Calculated properties

YScTa2O8 (P2), -1.6% biaxial strain in the (001) plane by AM05 → calculated minimum vertical band gap 4.178 eV
Cd$_{6}$S$_{5}$Se (P3m1, no. 156) by GGA-PBEsol → m$_{e}$* 0.10 m_0
Ir$_{2}$Pd (I4/mmm, no. 139), -4.5% uniaxial deformation along [001], cell otherwise fixed by PET-MAD-S 1.6 (machine-learned potential) → lowest optical phonon frequency at Γ (imaginary shown as negative) 139.3 cm^-1
W$_{2}$IrPt (Pmm2, no. 25) by MACE-MPA-0 (machine-learned potential) → lowest optical phonon frequency at Γ (imaginary shown as negative) 86.36 cm^-1
FePS3 (C2/m), -1.2% biaxial strain in the (001) plane by rev-vdW-DF2 (remark: not the ground state) → longest S bond length in the first coordination shell 2.057 Å, strain along the (001) plane normal 0.663 %
AlBN$_{2}$ (R3m, no. 160), +2% biaxial strain in (0001), no Poisson relaxation by GGA-PBEsol → calculated minimum vertical band gap 3.853 eV
CuGaSn2O6 (Pmm2), on the lattice of CuInSn2O6 by GGA-PBEsol → average DOS within approximately ±0.2 eV of the Fermi level 0.247 states/eV per atom, spin polarization P close to the Fermi level -78.27 %, largest local magnetic moment (spin contribution) 0.235 μ_B
Cs2PtI6 (Fm-3m) by GGA-PBE → volume 45 Å³ per atom [experiment: volume = 40.73 Å³/atom (diffraction)]
LiCuCl2 (R-3m), at 12 GPa by r²SCAN+D3(BJ) → calculated minimum vertical band gap 3.252 eV
TiSi$_{3}$C$_{4}$ (P3m1, no. 156) by MACE-MPA-0 (machine-learned potential) → B$_{0}$ 191 GPa
Hf$_{2}$TiNiSi$_{4}$ (Pm, no. 6) by MACE-MPA-0 (machine-learned potential) → B$_{0}$ 145 GPa
Fe$_{5}$Co$_{3}$Pt$_{2}$ (P4/mmm, no. 123), at the lattice parameters of Fe$_{5}$Co$_{3}$Ni$_{2}$ by LDA (remark: doubtful) → average DOS within approximately ±0.2 eV of the Fermi level 1.544 states/eV per atom, spin polarization P close to the Fermi level -15.79 %